At the r2SCAN+U+rVV10 level, MnCoO4 (C2/m) shows a cell volume per atom of 10 A^3/atom.
According to DFT-r2SCAN, Ni2WSi3 (Pmc21) has a cell volume per atom of 13 A^3/atom.
At the DFT-r2SCAN level, CaMgNi (P-62m) shows a cell volume per atom of 21 A^3/atom.
According to DFT-r2SCAN, PbNi6Y12 (Im-3) has a cell volume per atom of 24 A^3/atom.
According to r2SCAN+rVV10, PaLiICl4 (C2/m) has a cell volume per atom of 29 A^3/atom.
According to DFT-r2SCAN, Cs8Ga5H15 (Fd-3) has a cell volume per atom of 23 A^3/atom. When it is measured, the volume is 23.18 Å³/atom (298 K, diffraction).
At the DFT-r2SCAN level, Rh3EuGe7 (R-3c) shows a cell volume per atom of 17 A^3/atom.
According to DFT-r2SCAN, Sc6BiO12 (R-3) has a cell volume per atom of 12 A^3/atom.
According to r2SCAN+rVV10, YLaSr2S4 (P2/m) has a cell volume per atom of 25 A^3/atom.
According to r2SCAN+rVV10, C4H8N6O2 (P21/c) has a cell volume per atom of 8 A^3/atom. Measurements on C4H8N6O2 (P21/c) find a volume of 8.93 Å³/atom (295 K, diffraction).
According to DFT-r2SCAN, Au3La2 (I4/mmm) has a cell volume per atom of 25 A^3/atom.
At the DFT-r2SCAN level, V4W5Mo2 (C2/m) shows a cell volume per atom of 15 A^3/atom.
At the DFT-r2SCAN level, NaGdRe4O16·4H2O (P-4n2) shows a cell volume per atom of 13 A^3/atom. As measured, NaGdRe4O16·4H2O (P-4n2) has a volume of 13.13 Å³/atom (diffraction).
At the r2SCAN+rVV10 level, Th2AcCs3Te6 (C2/m) shows a cell volume per atom of 41 A^3/atom.
At the r2SCAN+rVV10 level, C12H12CaN2O8 (P21/c) shows a cell volume per atom of 10 A^3/atom.
At the DFT-r2SCAN level, YScPt2Sb2 (Pm) shows a cell volume per atom of 23 A^3/atom.
According to r2SCAN+U, V18Ag7O48 (P1) has a cell volume per atom of 13 A^3/atom.
According to r2SCAN+rVV10, CsMnS3 (P-1) has a cell volume per atom of 27 A^3/atom.
According to DFT-r2SCAN, In2ScCa (P4/mmm) has a cell volume per atom of 25 A^3/atom.
According to DFT-r2SCAN, InZn2Zr2 (P4/mbm) has a cell volume per atom of 19 A^3/atom.
At the DFT-r2SCAN level, Ga5Ag4Mg2 (Immm) shows a cell volume per atom of 18 A^3/atom.
At the DFT-r2SCAN level, PtHf6Te2 (P-62m) shows a cell volume per atom of 21 A^3/atom.
According to DFT-r2SCAN, Au2SbTe (R3m) has a cell volume per atom of 24 A^3/atom.
According to DFT-r2SCAN, Pt6Co7 (R-3m) has a cell volume per atom of 13 A^3/atom.
At the DFT-r2SCAN level, Sn6Ir7Zr4 (Im-3m) shows a cell volume per atom of 18 A^3/atom.
At the DFT-r2SCAN level, Cu6ZnAl (P-6m2) shows a cell volume per atom of 12 A^3/atom.
At the DFT-r2SCAN level, Rb2GaPu3O12 (C2/m) shows a cell volume per atom of 17 A^3/atom.
At the DFT-r2SCAN level, CrPt2Cu (Pmmm) shows a cell volume per atom of 14 A^3/atom.
According to DFT-r2SCAN, PdAc3O6 (P-1) has a cell volume per atom of 17 A^3/atom.
At the DFT-r2SCAN level, Zn6AuPt5 (Cmmm) shows a cell volume per atom of 14 A^3/atom.
At the r2SCAN+rVV10 level, C18H16FN (P-1) shows a cell volume per atom of 9 A^3/atom.
According to DFT-r2SCAN, AgPdZrMg (F-43m) has a cell volume per atom of 18 A^3/atom.